Simulation summary

formula	space group	system	method	remark	result	observed
beta-Sn$_3$N$_4$(0001) surface	-	8.6 Å thick	DFT (PBEsol)	-	electron affinity 5.73 eV	-
zincblende CdS(110) surface	No. 216	10.4 Å thick	DFT (PBE)	-	electron affinity 4.41 eV	CdS (P63mc): electron affinity = 4.8 eV (single crystal, photoemission)
LaRu3GeSi	P-6c2	-	DFT (PBEsol)	-	energy of formation -0.54 eV per atom	-
bcc W	-	substitutional Mo impurity, 1-in-32 replacement	DFT (PBEsol)	-	lattice constant a 3.152 Å; mean distance from the doped site to its 8 nearest neighbours 2.727 Å; change in volume per atom -0.058 %	-
Pt3Pd2	C2/m	(001) surface, 8.7 Å film	DFT (PBEsol)	-	surface energy 2.04 J/m²	-
GaAl$_3$N$_4$	No. 221	-	hybrid DFT (HSE06)	doubtful: it includes the strain energy of another functional's geometry	energy of mixing from AlN and GaN in the Fm-3m structure 29.59 meV/atom	-
BiTeI	No. 186	2D sheet, 2L	r²SCAN+D4	-	hole mass (harmonic mean over directions) 0.903 m_e	-
TaNbCN	Pmm2	neutral C vacancy (next to 2 Nb and 4 Ta), 32-atom cell, from the pure elements	SevenNet-l3i5 (machine-learned potential)	-	defect formation energy 1.10 eV	-
Al$_2$GaPAs$_2$	No. 119	Se incorporated on the As sublattice, 10% Se substitution	DFT (PBE)	-	lattice constant a 4.003 Å; lattice constant c 17.03 Å; mean distance from the doped site to its 4 nearest neighbours 2.573 Å; change in volume per atom 0.352 %	-
MoSi2-type CuHf$_2$	-	-	DFT (PBEsol)	-	density of states within about 0.2 eV of the Fermi level 0.498 states/eV per atom; mean Fermi velocity 4.059 10⁵ m/s	-
CdHgSTe(11$\bar{2}$0) surface	No. 160	4.4 Å thick	DFT (PBEsol)	-	mean distance to the nearest neighbour 2.536 Å; distance between the film's outermost nuclei 3.070 Å; shortest distance between two atoms 2.447 Å	-
Sn$_2$Pb$_3$Se$_3$S$_2$	No. 8	-	DFT (LDA)	doubtful: it includes the strain energy of another functional's geometry	energy of mixing from Pb3Sn2S5 and Pb3Sn2Se5 in the C2/m structure 10.03 meV/atom	-
ZnGaInO$_4$(11$\bar{2}$0) surface	No. 160	8.2 Å thick	PBE0+D3(BJ)-ATM	-	electron affinity 3.50 eV	-
BaSrSi4	C2221	-	PET-MAD-S 1.6+D3(BJ) (machine-learned potential)	-	volume 23.9 Å³ per atom	-
Mg$_6$SiSn$_2$	No. 71	-	TPSS	-	energy of formation -0.17 eV per atom	-
γ-Si3N4	Fd-3m	neutral Si vacancy (6-fold site), 28-atom cell, N-rich	DFT (PBE)	-	defect formation energy 6.80 eV	-